Calculated properties

Calculations on Cs3CuPb2Ge2 (Pmmn) with HSE06 yield a calculated minimum direct energy gap of 1.19 eV.
With HSE06, we obtain for rhombohedral CoNiO<sub>2</sub> (R-3m) a calculated minimum direct energy gap of 4.35 eV and a ρ of 6.65 g/cc.
With HSE06, we obtain for tetragonal AuNiKF<sub>6</sub> (I-4m2) a calculated minimum direct energy gap of 2.69 eV and a ρ of 4.51 g/cc.
With HSE06, we obtain for CsZnAlAs2 (I-4m2) a calculated minimum direct energy gap of 1.27 eV.
Calculations on tetragonal TbKTe<sub>4</sub> (P4/nbm) with HSE06 (remark: 4f levels left out) yield a calculated minimum direct energy gap of 1.61 eV.
With HSE06, we obtain for rhombohedral TiRb<sub>2</sub>Sb<sub>2</sub>S<sub>6</sub> (R-3) a calculated minimum direct energy gap of 1.82 eV.
Calculations on Li2HfS3 (P21/m) with HSE06 yield a calculated minimum direct energy gap of 2.21 eV.
With HSE06, we obtain for Tl4InS3 (I4/m) a calculated minimum direct energy gap of 1.32 eV.
With r2SCAN, we obtain for tetragonal Bi<sub>8</sub>Ni<sub>5</sub>Th<sub>6</sub> (I-4) a calculated minimum direct energy gap of 0.73 eV.
With PBE, we obtain for rhombohedral Mn<sub>3</sub>NaCs<sub>2</sub>F<sub>12</sub> (R-3) a calculated minimum direct energy gap of 1.27 eV.
With HSE06, we obtain for rhombohedral GaBeAsTe (R3m) a calculated minimum direct energy gap of 1.58 eV.
Calculations on Mn7V2O10 (P-1) with PBE+U yield a calculated minimum direct energy gap of 1.39 eV.
With PBE, we obtain for potassium titanium selenide (K₂TiSe₃) (Cmc2₁, #36) a calculated minimum direct energy gap of 0.88 eV.
With HSEsol, we obtain for monoclinic AuCuK<sub>2</sub>Cl<sub>6</sub> (P2<sub>1</sub>/c) a calculated minimum direct energy gap of 1.60 eV, a calculated electronic band gap E<sub>g</sub> with SOC included of 1.59 eV, a ρ of 3.46 g/cc and a decomposition energy ΔE<sub>d</sub> (compound minus competing phases) of 33 meV/atom.
With r²SCAN+rVV10, we obtain for trigonal HgKCs<sub>3</sub>Se<sub>3</sub> (P31c) a calculated minimum direct energy gap of 2.04 eV.
With r²SCAN+rVV10, we obtain for rhombohedral Cs<sub>2</sub>PbFeC<sub>6</sub>N<sub>6</sub> (R-3) (spin polarization neglected) a calculated minimum direct energy gap of 3.89 eV.
Calculations on hexagonal BeNaP (P-6m2) with HSE06 yield a calculated minimum direct energy gap of 2.41 eV.
Calculations on wurtzite ZnTe (P6<sub>3</sub>mc) with HSEsol yield a calculated minimum direct energy gap of 2.26 eV, a ρ of 5.72 g/cc and a decomposition energy ΔE<sub>d</sub> (compound minus competing phases) of 5 meV/atom. Experimentally, ZnTe (P63mc) has a band gap of 2.3 eV (nanostructure, micro-photoluminescence of single nanowires at room temperature). Experimentally, ZnTe (cubic, F-43m) has a density of 5.636 g/cm³ (single crystal, 298 K).
Calculations on Ca2La2N3I (R-3m) with HSE06 yield a calculated minimum direct energy gap of 1.71 eV, a ρ of 5.32 g/cc and a decomposition energy ΔE<sub>d</sub> (compound minus competing phases) of 7 meV/atom.
With HSE06, we obtain for tetragonal AlKTe<sub>2</sub> (I-42d) a calculated minimum direct energy gap of 2.94 eV.
With r2SCAN, we obtain for β-SbO2 (C2/c) (no spin) a calculated minimum direct energy gap of 2.89 eV. Measurements on SbO2 (Pna21) find a band gap of 3.26 eV (powder, UV-vis absorption at room temperature).
With HSE06, we obtain for Rb2Ni3O4 (Fddd) a calculated minimum direct energy gap of 3.74 eV.
Calculations on orthorhombic Pt<sub>3</sub>Rb<sub>2</sub>Se<sub>4</sub> (Fmmm) with PBE yield a calculated minimum direct energy gap of 1.19 eV.
Calculations on trigonal Cr<sub>2</sub>AlKO<sub>8</sub> (P-3m1) with r2SCAN yield a calculated minimum direct energy gap of 2.58 eV.